Simulation summary

Formula, Symmetry, Case, expt., Functional, Remark, Result
CuSn4, Ccce, -, -, PET-OMat-S (machine-learned potential), -, bulk modulus B 45 GPa
zinc-blende silicon carbide, -, -, volume = 10.35 Å³/atom (diffraction), MS2, -, atomic volume 10.3 Å³/atom
Pt3Al, I4/mcm, -, -, PET-OMAD-S (machine-learned potential), -, atomic volume 14.5 Å³/atom
Ti2SiGe, C2/m, "(100) surface, 4.4 Å film", -, PBE, -, computed energy gap 0.00 eV
TiPI, P3m1, -, -, PBE+D3(BJ), -, computed minimum vertical band gap 0.720 eV
theta-Al2Cu, I4/mcm, "(100) surface, 9.1 Å film", -, PBEsol, doubtful, DOS near E_F (about ±0.2 eV) 0.389 states/eV per atom
TiWO5, Cc, "Nb_W, 1 out of 4", -, r2SCAN, -, net spin magnetization integrated over the cell 1 μ_B; maximum local spin moment 0.265 μ_B
Nb2AsP (010) surface, Imm2, 3.4 Å thick, -, PBE, -, IP 4.91 eV